Simulation summary

Formula, Symmetry, Case, measured, Method, Result
ScCo5, P6/mmm, -, -, r²SCAN, DOS near EF (about ±0.2 eV) 1.064 states/eV per atom; spin polarization P close to the Fermi level -73.08 %; largest on-site spin moment 1.748 μB
Li2BaSiO4, I-42m, -1% (100) biaxial strain, -, GGA-PBEsol, computed Eg 4.71 eV
Cd7STe6, R3m, -, -, GGA-PBEsol, atomic volume 32.8 A^3/atom
ZnGaSnSb3, Imm2, -, -, PET-OMAD-S (machine-learned potential), bulk modulus B 45 GPa
CaF2-type PtAl2, -, -, formation enthalpy -252 kJ/mol (quoted from the de Boer and Pretorius compilations), DFT-LDA, formation enthalpy -0.89 eV per atom
O1-NiO2, P-3m1, "[11-20], [1-100] shear strain component = +3.38%", -, DFT-LDA, strain energy 4.544 meV atom⁻¹; τ_shear 4.779 GPa
36H-SiC, P3m1, -0.5% (0001) biaxial strain, "unstrained SiC (cubic, F-43m): smallest direct gap 6.0 eV (300 K)", HISS, computed minimum direct band gap 4.554 eV
Sb3S4, R-3m, -, -, HSE, DOS near EF (about ±0.2 eV) 0.337 states/eV per atom